* AgPd<sub>3</sub>Sc<sub>2</sub> (No. 99), (001) in-plane biaxial strain of +1%: DFT (r2SCAN) lattice parameter a 3.451 angstrom, c-axis length 8.801 angstrom, density 8.193 g/cc, average distance from each atom to its closest neighbor 2.797 angstrom, d<sub>min</sub>(Pd–first shell) 2.746 angstrom, maximum first-shell bond length around palladium 3.451 angstrom
* In<sub>2</sub>TeS (No. 46), (001) in-plane biaxial strain of +2.4%: rev-vdW-DF2 energy relative to the unstrained structure 5.142 meV atom⁻¹, average in-plane stress (σ<sub>xx</sub> + σ<sub>yy</sub>)/2 (tensile > 0) 1.112 GPa
* CdI2-type silicon disulfide: DFT (LDA) effective mass of electrons 0.35 m0
* dicalcium ruthenate (No. 64), 12 GPa: DFT (PBEsol) average DOS within approximately ±0.4 eV of the Fermi level 0.403 states/eV per atom, spin polarization near the Fermi level -6.24 %, max. atomic spin moment m<sub>s</sub> 0.667 Bohr magnetons [lab value: Ca2RuO4 (S-Pbca (insulating)) at ambient pressure: ordered moment 1.3 μB (for Ru, neutron powder diffraction)]
* BiGd<sub>4</sub>SbO<sub>4</sub> (No. 123): DFT (r2SCAN) compression modulus 74 GPa
* Si2HCl5 (P21/c), at 1 GPa: rVV10 orientationally averaged effective hole mass (harmonic average) 2.339 m0
* Ga2Al2AsSb3 (Fmm2), Amm2 order: DFT (PBEsol) (remark: doubtful: the gap is so narrow that the bands may be inverted) effective mass of electrons 0.11 m0
* Ba2PtNiS6 (Fm-3m), at 2 GPa: DFT (PBEsol) average DOS within approximately ±0.2 eV of the Fermi level 1.065 states/eV per atom